Simulation summary

With TM, we obtain for HfRuVN3 in Imm2 (remark: doubtful: a missing or small moment may come from starting with too little spin, or none) a density of states N(E) averaged over approximately EF ± 0.2 eV of 0.484 states/eV per atom. With HSE06, we obtain for Al2 Se5 in I4/m, tetragonal (-1% equibiaxial strain in (001)) a computed Eg (direct) of 2.572 eV. Calculations on ZrPtCoAl in F-43m with PBEsol (remark: not the ground state; without LO-TO splitting) yield a highest optical phonon frequency at Γ of 267 1/cm. With BEEF-vdW, we obtain for breithauptite (nickel antimonide) a volume of 18 A^3/atom. In the lab, NiSb (P63/mmc) shows a volume of 17.22 Å³/atom (diffraction).